* Al1 Co4 Ti5 (P4/mmm), (110) facet, 8.1 Å slab: DFT-PBEsol specific surface energy 1.93 J m-2
* Ge2 V1 (P6222), (11-20) facet, 8.7 Å slab: DFT (LDA) vacuum work function 4.52 eV
* BaCu2GeSe4 (P3121): DFT-r2SCAN a 6.531 Å, c lattice constant 16.27 Å [measured: a = 6.501 Å (single crystal, 296 K, single-crystal X-ray diffraction)]
* TiPt2Cu (P4/mmm): DFT-HSE06 mean density of states in a window of roughly ±0.2 eV centred on EF 0.274 states/eV per atom, average Fermi velocity 6.520 10⁵ m/s
* TaSi2 (P3212), Li substituting for Ta, 1 in 9: DFT-r2SCAN energy of substitution 2.39 eV
* Mg4YPt5 (P4/mmm), (101) surface, 9.8 Å film: mBEEF mean density of states in a window of roughly ±0.2 eV centred on EF 0.345 states/eV per atom
* Ge6 S2 Se1 Sn4 Te7 (Pm): DFT-PBEsol onset of the high-absorption region (α ≥ 10/μm) 0.761 eV, reflectance at 589 nm 75.58 %, 589 nm refractive index 3.560, optical constant k at λ = 589 nm 6.126, 193 nm refractive index 1.058, optical constant k at λ = 193 nm 1.997
* Ni6Ga8Al (R-3): DFT-HSE06 (remark: doubtful: it includes the strain energy of another functional's geometry) E_f -0.50 eV per atom
* ordered TiIn0.5Ga0.5 (P4/mmm): DFT-PBEsol mean density of states in a window of roughly ±0.2 eV centred on EF 0.761 states/eV per atom, average Fermi velocity 3.223 10⁵ m/s
* Cu1 P1 Zr3 (Cmcm): DFT-r2SCAN theoretical density 6.217 g cm⁻³, avg. NN distance rNN 2.572 Å, a 3.656 Å, unit cell dimension b 11.30 Å, c lattice constant 9.524 Å, average bond length from P to its 6 closest atoms 2.537 Å
* Ag1 Cr1 F2 Te1 (P2/m), Cl_{F} defect, 1/12 substitution: vdW-DF2 mean density of states in a window of roughly ±0.4 eV centred on EF 0.242 states/eV per atom, spin polarisation of the electronic states near the Fermi level 48.35 %, total spin moment ms of the cell 20.09 μ_B, maximum site-projected spin moment 3.179 μ_B
* Sc6 Sn1 Zn5 (Cmmm): r2SCAN+rVV10 V/N 18.9 Å³ per atom
* In4S3Se3 (C2), (100) surface, 14.7 Å film: DFT-HSE06 E_vac − E_VBM 6.38 eV
* Cr1 N5 Ti2 Zr2 (R3m), neutral V_{Ti} defect (site 1 of 2), pure-element reservoirs, 40-atom supercell: DFT-PBEsol formation energy E_f 4.08 eV
* As4 Ga3 In2 Sb1 (I-4m2), neutral Sb_{Ga} defect (site 2 of 2), pure-element reservoirs, 30-atom supercell: DFT-r2SCAN formation energy E_f 2.41 eV
* Ga2 In1 Sb3 (C2), Al_{In} defect, 1/6 substitution: PET-OMat-S (machine-learned potential) (remark: doubtful) energy of substitution 0.18 eV
* Ce1 Co1 Sb2 (P4/nmm): TASK (remark: doubtful) calculated band-gap energy 0.00 eV
* Al1 La1 Pt4 Zn2 (R-3m): vdW-DF3-opt2 (remark: doubtful: it includes the strain energy of another functional's geometry) E_f -0.82 eV per atom
* Cu7 Ge1 (Fm-3m), Sb_{Ge} defect, 1/4 substitution: DFT-HSE06 (remark: doubtful) mean density of states in a window of roughly ±0.4 eV centred on EF 0.222 states/eV per atom
* Al1 Hf2 Ni4 Zn1 (P-3m1), (10-10) facet, 10.5 Å slab: HSE03 mean density of states in a window of roughly ±0.2 eV centred on EF 0.443 states/eV per atom
* LaCoAl (P21/c), (010) surface, 8.8 Å film: r2SCAN+rVV10 mean density of states in a window of roughly ±0.2 eV centred on EF 0.666 states/eV per atom
* F6 Fr3 Ir1 (Fm-3m), neutral O_{i} defect, 30 atoms/cell: DFT-r2SCAN calculated width of the largest electronic gap close to EF 1.801 eV, calculated HOMO-LUMO energy gap ΔEHL 0.000 eV
* Al6 Fe1 (Cmcm), Ni_{Fe} defect, 1/4 substitution: optB86b-vdW (remark: doubtful: it includes the strain energy of another functional's geometry) energy of substitution 0.49 eV
* ilmenite-type ZnSnO3 (R-3), Y substituting for Sn, 1 in 8: DFT-r2SCAN total spin moment ms of the cell 1 μ_B, maximum site-projected spin moment 0.100 μ_B
* Au1 In2 (Fm-3m), Ag_{In} defect, 1/16 substitution: BEEF-vdW (remark: doubtful) energy of substitution 0.34 eV
* kagome FeGe: DFT-PBEsol V/N 13.8 Å³ per atom [measured: FeGe (P213): volume 12.89 Å³/atom (diffraction)]
* beta-W, Sn_{W} defect (14-fold site), 1/32 substitution: MS0 (remark: doubtful: it includes the strain energy of another functional's geometry) energy of substitution 1.73 eV
* Si6 Ta1 Ti2 (C222), (001) facet, 19.6 Å slab: HSE03 calculated band-gap energy 0.00 eV
* MgInAl (P4/nmm), neutral Al-on-In antisite, 54-atom cell: mBEEF (remark: doubtful) mean density of states in a window of roughly ±0.4 eV centred on EF 0.450 states/eV per atom
* Sr3AsClBr2 (P4/mmm), neutral Cl interstitial, 28-atom cell, from the pure elements: DFT (LDA) (remark: doubtful: it includes the strain energy of another functional's geometry) formation energy E_f -2.33 eV
* Mo1 Sb1 Ti2 (P4/mmm), Ag_{Ti} defect, 1/16 substitution: r2SCAN+D3(BJ)-ATM+SOC energy of substitution 2.12 eV
* Rh1 S3 Sb1 (P21/m): DFT (LDA) E_f -0.46 eV per atom